Simulation summary

- Pd2ReTi3 (P4/mmm): OFR2 density of states within about 0.2 eV of the Fermi level 0.947 states/eV per atom
- As2Cu2LaSr (P-3m1): DFT-HSE06 density of states within about 0.2 eV of the Fermi level 0.300 states/eV per atom
- In3Sn2 (P-3m1): PBEsol+D3 density of states within about 0.2 eV of the Fermi level 0.488 states/eV per atom
- Sn3InO (Pm-3m), +1% biaxial strain in the (001) plane: GAM density of states within about 0.2 eV of the Fermi level 0.396 states/eV per atom, energy relative to the unstrained cell 1.103 meV/atom, mean in-plane stress, positive in tension 0.943 GPa
- N3Sc2Zr (Immm), uniaxial strain ε = -1.5% along [010]: LAK density of states within about 0.2 eV of the Fermi level 0.183 states/eV per atom
- Cu2In2Pt2TiZr (P-4m2): DFT-PBEsol density of states within about 0.2 eV of the Fermi level 0.420 states/eV per atom
- ScNb2Ru3 (P4/mmm), on the lattice of YNb2Ru3: DFT-PBEsol density of states within about 0.2 eV of the Fermi level 0.840 states/eV per atom, Drude plasma energy (mean over directions) 4.196 eV, Drude plasma energy (in the basal plane) 4.160 eV, Drude plasma energy (along c) 4.267 eV, resistivity times mean free path, ρλ (mean over directions) 10.97 10⁻¹⁶ Ω m², resistivity times mean free path, ρλ (in the basal plane) 12.00 10⁻¹⁶ Ω m²
- CuNiRu2 (Pmm2), using the Ru2PtNi cell parameters: HSE12s+SOC density of states within about 0.2 eV of the Fermi level 0.707 states/eV per atom, mean Fermi velocity 3.032 10⁵ m/s
- CaMg3 (Fm-3m), using the Mg3La cell parameters: vdW-DF-cx (remark: doubtful: the k-mesh, or the interpolation on it, may be too coarse) density of states within about 0.2 eV of the Fermi level 0.589 states/eV per atom, mean Fermi velocity 6.423 10⁵ m/s
- rock salt zirconium(III) nitride (Fm-3m), +1.5% (111) biaxial strain: DFT-HSE06 density of states within about 0.2 eV of the Fermi level 0.280 states/eV per atom, mean Fermi velocity 11.70 10⁵ m/s
- Ta5Zr (Cmmm): DFT-PBEsol density of states within about 0.2 eV of the Fermi level 1.506 states/eV per atom, shear modulus (Hill average) 52.23 GPa, Young's modulus (Hill average) 142.8 GPa, Poisson's ratio (Hill average) 0.367, longitudinal speed of sound in a polycrystal 4.057 km/s, transverse speed of sound in a polycrystal 1.861 km/s
- Nb7Ti (P4/mmm): DFT (LDA) density of states within about 0.2 eV of the Fermi level 1.686 states/eV per atom
- B4InSb5 (Imm2): DFT-HSE06 density of states within about 0.2 eV of the Fermi level 0.039 states/eV per atom
- Ag2SnZn (Cmmm): PBEsol+SOC density of states within about 0.2 eV of the Fermi level 0.318 states/eV per atom
- Ba4PtP (P2/m), -1% biaxial strain in the (010) plane: DFT-HSE06 density of states within about 0.2 eV of the Fermi level 0.525 states/eV per atom
- GaMo6Ti (Amm2): DFT-PBEsol (remark: doubtful: the average over energy may be far from the value at the Fermi level itself, and can even change the other way) density of states within about 0.2 eV of the Fermi level 0.822 states/eV per atom
- AlAsIn3N3 (Pmm2): vdW-DF3-opt1 density of states within about 0.2 eV of the Fermi level 0.113 states/eV per atom
- AgAuScY (P4mm): DFT (LDA) density of states within about 0.2 eV of the Fermi level 0.755 states/eV per atom, mean Fermi velocity 4.200 10⁵ m/s
- dicobalt boride (I4/mcm), +1.6% (001) biaxial strain, out-of-plane dimension fixed: optB88-vdW density of states within about 0.2 eV of the Fermi level 1.109 states/eV per atom, spin polarisation near the Fermi level -51.20 %, largest spin moment on one atom 0.990 μB; vs lab value: unstrained Co2B (tetragonal CuAl2-type, I4/mcm): ordered moment = 0.8 μB (for Co)
- Mg3Sn2Se5 (R-3m), on the lattice of Mg3Zn2Se5: SOGGA density of states within about 0.2 eV of the Fermi level 0.049 states/eV per atom
- HfSeTe (P3m1), under uniaxial strain of +3.6% in the [11-20] direction, other dimensions fixed: rVV10 density of states within about 0.2 eV of the Fermi level 0.223 states/eV per atom, energy relative to the unstrained cell 8.694 meV/atom, uniaxial stress, positive in tension 2.774 GPa
- AlBaMgSn2 (I-4m2): HISS density of states within about 0.2 eV of the Fermi level 0.386 states/eV per atom
- Heusler AlNi2Ta, -0.5% (001) biaxial strain: DFT-HSE06 density of states within about 0.2 eV of the Fermi level 0.363 states/eV per atom, mean Fermi velocity 5.300 10⁵ m/s, energy relative to the unstrained cell 0.317 meV/atom, mean in-plane stress, positive in tension -0.824 GPa
- chalcopyrite CuTe2Tl, -1.5% (001) biaxial strain, out-of-plane dimension fixed: rev-vdW-DF2 density of states within about 0.2 eV of the Fermi level 0.113 states/eV per atom